{"formula": "TiNb5", "sg": "Cmmm", "case": "at 10 GPa", "xc": "DFT (r2SCAN)", "cell length a [Å]": 4.563, "b-axis lattice constant [Å]": 13.68, "lattice parameter c [Å]": 3.243, "D_calc [g/cm³]": 8.403, "⟨d_NN⟩ [Å]": 2.778, "shortest center-to-vertex distance in the Ti coordination polyhedron [Å]": 2.799}
{"formula": "S2 Sb2 Te1", "sg": "No. 166", "case": "+1.5% (0001) biaxial strain", "xc": "rev-vdW-DF2", "E(ε) − E(0) [meV atom⁻¹]": 2.923, "average of the two in-plane principal stresses (tension taken as positive) [GPa]": 1.223}
{"formula": "Ga3 Si1 Sr1", "sg": "No. 107", "xc": "DFT (r2SCAN)", "remark": "doubtful", "D(E) averaged from about 0.2 eV below to about 0.2 eV above E_F [states/eV per atom]": 0.213}
{"formula": "Al2 Ga3 In1 P6", "sg": "No. 25", "xc": "DFT (r2SCAN)", "K_0 [GPa]": 85}
{"formula": "CuAlSnSe4", "sg": "I-4", "case": "-1% biaxial strain in the (001) plane", "xc": "DFT (PBEsol)", "E(ε) − E(0) [meV atom⁻¹]": 0.843, "average of the two in-plane principal stresses (tension taken as positive) [GPa]": -0.571}
{"formula": "B1 F4 H3 O1", "sg": "No. 2", "case": "P = 4.5 GPa", "xc": "rVV10", "remark": "without LO-TO splitting", "highest phonon wavenumber at q = 0 (without LO–TO splitting) [cm⁻¹]": 3160}
{"formula": "wurtzite cadmium selenide", "sg": "No. 186", "xc": "DFT (r2SCAN)", "cell length a [Å]": 4.343, "lattice parameter c [Å]": 7.084, "D_calc [g/cm³]": 5.492, "⟨d_NN⟩ [Å]": 2.657, "shortest center-to-vertex distance in the Cd coordination polyhedron [Å]": 2.657, "maximum first-shell bond length around cadmium [Å]": 2.662, "expt.": "a = 4.3, c = 7.02 Å (hexagonal, single crystal), density = 5.66 g/cm³ (cadmoselite, wurtzite type, X-ray density)"}
{"formula": "As3 In5 P1 Sb1", "sg": "No. 44", "xc": "hybrid DFT (HSE06)", "calculated E_g (direct) [eV]": 0.360}
{"formula": "As1 B1 N4 Si1", "sg": "No. 146", "xc": "hybrid DFT (HSE06)", "D_calc [g/cm³]": 3.147, "⟨d_NN⟩ [Å]": 1.523, "cell length a [Å]": 4.688, "lattice parameter c [Å]": 14.13, "average nearest-neighbor distance at the 4-coordinate As site [Å]": 1.765}
{"formula": "Al2 Ga2 S1 Se2 Te1", "sg": "No. 6", "xc": "rVV10", "ΔH_f [eV per atom]": -0.64}
{"formula": "Ge1 Sn3 V4", "sg": "No. 38", "xc": "DFT (r2SCAN)", "calculated electronic band gap [eV]": 0.00}
{"formula": "ScRh3B2", "sg": "P6/mmm", "xc": "DFT (PBEsol)", "K_0 [GPa]": 240}
{"formula": "Br1 H1 O1 Rb2", "sg": "No. 11", "case": "[001] axis strained uniaxially by -1%", "xc": "DFT (PBEsol)", "E(ε) − E(0) [meV atom⁻¹]": 0.184, "uniaxial stress (tension positive) [GPa]": -0.230}
{"formula": "IrN2", "sg": "P21/c", "case": "+2.4% biaxial strain in the (010) plane", "xc": "CHGNet 0.3.0 (machine-learned potential)", "remark": "doubtful", "lowest optical phonon frequency at Γ (imaginary shown as negative) [cm⁻¹]": 81.36}
{"formula": "bct silicon", "sg": "No. 139", "xc": "hybrid DFT (HSE06)", "atomic volume [A^3/atom]": 21.2, "expt.": "Si (Fd-3m): volume = 20.02 Å³/atom (298 K, diffraction)"}
{"formula": "Al6 Pt1", "sg": "No. 12", "xc": "DFT (r2SCAN)", "D_calc [g/cm³]": 5.498, "⟨d_NN⟩ [Å]": 2.702, "cell length a [Å]": 9.085, "b-axis lattice constant [Å]": 2.892, "lattice parameter c [Å]": 8.240, "cell angle beta (conventional cell) [deg]": 95.25}
{"formula": "T-yttrium niobate", "xc": "SCAN", "calculated E_g (direct) [eV]": 4.540, "expt.": "YNbO4 (C2/c): band gap = 4.4 eV (transmittance)"}
{"formula": "Cu1 Ge1 Sr1", "sg": "No. 194", "case": "(11-20) plane strained biaxially by +1.6%, remaining dimensions unchanged", "xc": "hybrid DFT (HSE06)", "lowest optical phonon frequency at Γ (imaginary shown as negative) [cm⁻¹]": 62.56}
{"formula": "Al5PBi2Sb2", "sg": "R3m", "xc": "DFT (PBEsol)", "atomic volume [A^3/atom]": 28.3}
{"formula": "Y2O2S", "sg": "C2/c", "case": "on the lattice of Bi2O2S", "xc": "DFT (PBEsol)", "ε(0)": 41.6, "expt.": "unstrained Y2O2S (P-3m1): static permittivity = 18 (approximate value)"}
{"formula": "Ba1 Ca1 Se4 Sr2", "sg": "No. 65", "case": "+0.75% (010) biaxial strain", "xc": "DFT (r2SCAN)", "ε(0)": 11.5}
{"formula": "Ga1 Ni1 Y1", "sg": "No. 194", "xc": "hybrid DFT (HSE06)", "ΔH_f [eV per atom]": -0.63}
{"formula": "Pb3 S1 Se2", "sg": "No. 164", "xc": "hybrid DFT (HSE06)", "remark": "doubtful", "hole effective mass (harmonic mean over directions) [m_0]": 0.135}
{"formula": "D019 Fe3Sn", "sg": "P63/mmc", "case": "+2.4% biaxial strain in the (0001) plane", "xc": "DFT (PBEsol)", "lowest optical phonon frequency at Γ (imaginary shown as negative) [cm⁻¹]": 102.0}
{"formula": "Ru1 Ti2 Zn1", "sg": "No. 123", "xc": "hybrid DFT (HSE06)", "D(E) averaged from about 0.2 eV below to about 0.2 eV above E_F [states/eV per atom]": 0.242, "⟨v_F⟩ [10⁵ m/s]": 3.794}
{"formula": "La2 Si1", "sg": "No. 63", "xc": "SevenNet-l3i5 (machine-learned potential)", "remark": "doubtful: it relaxed to a cell whose proportions differ from the given one's by over 8%", "K_0 [GPa]": 41}
{"formula": "As3 P1 Si2 Zn2", "sg": "No. 5", "case": "+3% (001) biaxial strain", "xc": "r²SCAN+D4", "lowest optical phonon frequency at Γ (imaginary shown as negative) [cm⁻¹]": 88.67, "direction-averaged optical dielectric constant": 10.88, "long-wavelength refractive index n_∞ averaged over polarisation directions": 3.299}
{"formula": "MgZn2SeTe2", "sg": "Imm2", "xc": "DFT (PBEsol)", "lowest optical phonon frequency at Γ (imaginary shown as negative) [cm⁻¹]": 53.39, "direction-averaged optical dielectric constant": 7.311, "long-wavelength refractive index n_∞ averaged over polarisation directions": 2.704}
{"formula": "Cd3 S1 Se1 Te1", "sg": "No. 8", "xc": "DFT (r2SCAN)", "cell length a [Å]": 14.52, "b-axis lattice constant [Å]": 4.381, "lattice parameter c [Å]": 6.161, "D_calc [g/cm³]": 5.390, "⟨d_NN⟩ [Å]": 2.616, "cell angle beta (conventional cell) [deg]": 115.1}
{"formula": "cadmium diarsenide", "sg": "No. 98", "xc": "DFT (PBEsol)", "atomic volume [A^3/atom]": 24.7}
{"formula": "HfTiNi2W2", "sg": "Imm2", "xc": "PET-OMat-S (machine-learned potential)", "atomic volume [A^3/atom]": 15.6}
{"formula": "Se7 Sn3 Te1 Zr1", "sg": "No. 6", "xc": "rVV10", "D(E) averaged from about 0.4 eV below to about 0.4 eV above E_F [states/eV per atom]": 0.410, "arithmetic mean of the Voigt and Reuss shear moduli [GPa]": 11.79, "Young's modulus E in the Hill approximation [GPa]": 31.45, "largest normal-mode wavenumber at the simulation cell's Brillouin-zone center [cm⁻¹]": 220.9, "ZrSn3Se8–ZrSn3Te8 mixing energy (P2/m endmembers as reference) [meV atom⁻¹]": 5.518, "ν_VRH": 0.334}